Compound; Space group; Method; Result; measured
Na2CdGe2S6; No. 9; DFT (r2SCAN); "lattice constant a 7.328 Å; lattice constant b 12.686 Å; lattice constant c 11.653 Å"; -
Tl6SI4; No. 128; rVV10; volume 37.8 Å³ per atom; volume 36.69 Å³/atom (293 K, diffraction)